DFT results

- SnCu2S3 (Cc), zinc atom occupying a copper lattice site (Zn_Cu) (site 1 of 2), with 25% zinc: r²SCAN unit-cell edge length a 6.686 angstrom, b 11.55 angstrom, lattice constant c 6.823 angstrom, ⟨d⟩ from the doped site to its 4 NNs 2.360 angstrom, relative change in mean atomic volume 3.797 %
- cuprite-type Ag2O(111) surface, film thickness 8.0 Å: HSE06+D3(BJ)-ATM CBM depth below vacuum 3.9 eV
- 3R-WS2 (R3m), sheet, 1-layer-thick film: GGA-PBE valence band maximum below the vacuum level 5.7 eV; vs experiment: WS2 (R3m): ionisation energy 5.74 eV (film, 1 layer)
- AlScN2 (P4/mmm): GGA-PBE Debye temperature Θ_D from the average sound velocity 970.2 K